Computed values

crystal, symmetry, case, measured, theory, remark, result
Ba2NH, P-3m1, -, "Ba2NH (R-3m): volume = 23.97 Å³/atom (293 K, diffraction)", PET-OMAD-S (machine-learned potential), -, volume 22.4 Å³/atom
YbAu2, I4/mmm, "(110) surface, 12.9 Å film", -, LDA, doubtful, density of states within about 0.2 eV of the Fermi level 0.276 states/eV per atom
Ta2MoSe4Te2, "P3m1, trigonal", "Te-site Sb (site 2 of 2), 1 out of 8", -, HSE06, "doubtful: the cells may differ in a second way, such as a distortion that only some of them made, so their differences needn't come from the stated change", density of states within about 0.4 eV of the Fermi level 0.436 states/eV per atom
Ga2Al4AsSb5, "Pmm2, orthorhombic", "Ga-site Pb, 1 out of 8", -, rev-vdW-DF2, doubtful: it includes the strain energy of another functional's geometry, substitution energy 1.17 eV
rock-salt plutonium monotelluride, -, "Pu-site Lu, 1 out of 16", -, HSE06, -, net spin moment of the cell 89.42 μB; largest spin moment on one atom 5.423 μB
Ga5Al2As5Sb2, "Cm, monoclinic", "neutral vacant Sb site (next to 3 Al and 1 Ga), periodic cell with 42 atoms", -, PBEsol+D3, "doubtful: the moment doesn't fit the electron count, so bands are partly filled on this k-mesh", net spin moment of the cell 0.666 μB; largest spin moment on one atom 0.051 μB
Ba3Ru2NiO9, "P-3m1, trigonal", "Ru-site Re, 1 out of 4", -, r2SCAN, not the ground state, computed gap between filled and empty levels 0.000 eV
Ba2Pd6AlSb, "R-3m, rhombohedral", -, -, vdW-DF3-opt2, -, density of states within about 0.2 eV of the Fermi level 0.362 states/eV per atom
RbAlSbH, R3m, "(11-20) surface, 13.1 Å film", -, HSE06, -, ionization potential 4.05 eV
Ba2As, -, "slab model of the (100) surface, about 10 Å thick, with strontium in place of the outermost barium", -, HSE06, -, computed band gap 0.00 eV
Sc6Te2Se, "C2/m, monoclinic", "(010) surface plane, 7.6 Å thick film", -, r2SCAN, -, mean distance to the nearest neighbour 2.759 Å; distance between the film's outermost nuclei 6.223 Å; shortest distance between two atoms 2.565 Å
ScZrPSe, "R3m, rhombohedral", "neutral Se interstitial, vs. pure elements, 52 atoms/cell", -, PET-OMat-S (machine-learned potential), -, formation energy 2.76 eV